Calculated properties

Within HSE06 hybrid DFT, tetragonal MgAl2SiN4 in I-42m is found to have a calculated least direct gap of 4.69 eV.
orthorhombic ordered MgTe0.75S0.25 in Pmm2 was studied in HSE06 hybrid DFT, where its calculated least direct gap equals 2.72 eV and its calculated band gap with spin-orbit coupling equals 2.54 eV.
As measured, AgCd2GaS4 (Pmn21) has a band gap of 2.28 eV (single crystal, 297 K, optical absorption edge). Within HSE06 hybrid DFT, wurtz-stannite AgCd2GaS4 is found to have a calculated least direct gap of 2.25 eV.
tetragonal Zn2SiTe4 in I-42m was studied in HSE06 hybrid DFT, where its calculated least direct gap equals 2.30 eV.
triclinic CuVAs2S6 in P1 was studied in HSE06 hybrid DFT, where its calculated least direct gap equals 1.76 eV.
CaBeAsF in P4/nmm was studied in HSE06 hybrid DFT, where its calculated least direct gap equals 1.82 eV.
As measured, Gd2Sn2O7 (Fd-3m) has a band gap of 4.9 eV (experimental value quoted from Pei et al.). cubic Gd2Sn2O7 in Fd-3m was studied in HSE06 hybrid DFT, where its calculated least direct gap equals 4.53 eV.
Within HSE06 hybrid DFT, monoclinic Ag2MnSiSe4 in Pc is found to have a calculated least direct gap of 2.30 eV, a density of 5.05 g/cm³ and an energy above competing phases of -9 meV/atom.
Within HSE06 hybrid DFT, chromatite (CaCrO4) is found to have a calculated least direct gap of 3.70 eV.
rhombohedral Ba5OS4 in R-3m was studied in HSE06 hybrid DFT, where its calculated least direct gap equals 3.23 eV.
monoclinic Cu2Al6O5(BO3)4 in Cm was studied in HSE06 hybrid DFT, where its calculated least direct gap equals 4.15 eV.
In the lab, Cu2MgSiSe4 (Pmn21) shows a density of 4.676 g/cm³ (orthorhombic, single crystal, calculated from X-ray cell). Within r²SCANh, Cu2MgSiSe4 in Pmn21 is found to have a calculated least direct gap of 2.06 eV, a density of 4.68 g/cm³ and an energy above competing phases of -8 meV/atom.
When GaAs (zincblende, F-43m) is measured, the band gap is 1.4 eV. 2H-GaAs was studied in HSE06 hybrid DFT, where its calculated least direct gap equals 1.35 eV.
Within HSE06 hybrid DFT, rhombohedral Li3TeSe3Cl in R3m is found to have a calculated least direct gap of 2.75 eV.
Within HSE06 hybrid DFT, trigonal La3Ga3Al2SnO14 in P321 is found to have a calculated least direct gap of 5.65 eV.
Within HSE06 hybrid DFT, cubic Ca3AsCl3 in Pm-3m is found to have a calculated least direct gap of 2.76 eV and a calculated band gap with spin-orbit coupling of 2.68 eV.
Within HSE06 hybrid DFT, rhombohedral ordered MgTe0.5Se0.5 in R3m is found to have a calculated least direct gap of 2.61 eV.
Experimentally, InGaS3 (P61) has a band gap of 2.73 eV (imaging spectroscopic ellipsometry). orthorhombic InGaS3 in Cmc21 was studied in HSE06+D3, where its calculated least direct gap equals 3.00 eV, its density equals 4.34 g/cm³ and its energy above competing phases equals -10 meV/atom.
Within HSE06 hybrid DFT, monoclinic Gd3SbO3 in C2/m is found to have a calculated least direct gap of 1.21 eV.
tetragonal ordered Mg0.5Cd0.5S in P-4m2 was studied in HSE06 hybrid DFT, where its calculated least direct gap equals 3.19 eV and its calculated band gap with spin-orbit coupling equals 3.16 eV.
monoclinic YO(OH) in P21/m was studied in HSE06 hybrid DFT, where its calculated least direct gap equals 5.84 eV.
When KBr (NaCl structure, Fm-3m) is measured, the band gap is 7.5 eV (approximate value). KBr in Pm-3m was studied in HSE06 hybrid DFT, where its calculated least direct gap equals 5.49 eV.
As measured, Sr3SbN (Pm-3m) has a band gap of 1.15 eV (powder, diffuse reflectance). antiperovskite Sr3SbN in Pm-3m was studied in HSE06 hybrid DFT, where its calculated least direct gap equals 0.97 eV.
tetragonal CuGaSiSe4 in I-4 was studied in HSE06 hybrid DFT, where its calculated least direct gap equals 2.69 eV.
Measurements on ZnGa2GeN4 (alloy, P63mc) find a band gap of 3.02 eV. tetragonal ZnGa2GeN4 in I-42m was studied in HSE06 hybrid DFT, where its calculated least direct gap equals 2.99 eV and its calculated band gap with spin-orbit coupling equals 2.99 eV.
V(BF4)2 in C2/m was studied in r²SCAN+U+rVV10, where its calculated least direct gap equals 3.80 eV.
Within HSE06 hybrid DFT, orthorhombic Ca3AlAs3 in Pnma is found to have a calculated least direct gap of 1.35 eV, a density of 3.58 g/cm³ and an energy above competing phases of -28 meV/atom.
Within HSE06 hybrid DFT, orthorhombic Cs2MnS2 in Ibam is found to have a calculated least direct gap of 3.61 eV.
rhombohedral MgHfO3 in R3c was studied in r²SCAN0, where its calculated least direct gap equals 8.19 eV, its calculated band gap with spin-orbit coupling equals 8.14 eV, its density equals 7.43 g/cm³ and its energy above competing phases equals 38 meV/atom.
orthorhombic Sr2Sc2O5 in Ima2 was studied in HSE06 hybrid DFT, where its calculated least direct gap equals 4.71 eV.
Within HSE06 hybrid DFT, rhombohedral ScInTe3 in R3m is found to have a calculated least direct gap of 1.41 eV.
Within HSE06 hybrid DFT, orthorhombic Rb2LiSb in Cmcm is found to have a calculated least direct gap of 1.56 eV.